Simulation summary

| compound | symmetry | case | theory | remark | result | experiment |
|---|---|---|---|---|---|---|
| HgZn2Se3 | Cc, monoclinic | holes in the valence band | r2SCAN with spin–orbit coupling | The undoped crystal's own electrons and holes change the coefficient by 10 μV/K or more up to 10¹⁸ per cm³ at 900 K, and the second set's often at heavier doping and lower temperature too. Those values hang on the gap, and on giving electrons and holes the same relaxation time. r2SCAN usually makes a gap too narrow. HSE06 gives these bands a gap of 1.32 eV | highest power factor over relaxation time (with a coefficient of at least 100 microvolt per K, 300 K) 6.5 ×10¹⁰ W/(m K² s); highest power factor over relaxation time (with a coefficient of at least 100 microvolt per K, 600 K) 25 ×10¹⁰ W/(m K² s) | - |
| gray elemental selenium | - | - | r2SCAN+rVV10 and r2SCAN | - | elastic constant (C11) 22.7 GPa; elastic constant (C12) 8.5 GPa; elastic constant (C13) 21.4 GPa; elastic constant (C33) 90.1 GPa; elastic constant (C44) 22.7 GPa; elastic constant (C14) 8.6 GPa | C11 18.7 GPa (hexagonal, single crystal, 300 K), C12 7.1 GPa (hexagonal, single crystal, 300 K), C13 20.2 GPa (at room temperature, on a single crystal), C33 74.1 GPa (hexagonal, single crystal, 300 K), C44 14.9 GPa (hexagonal, single crystal, 300 K) |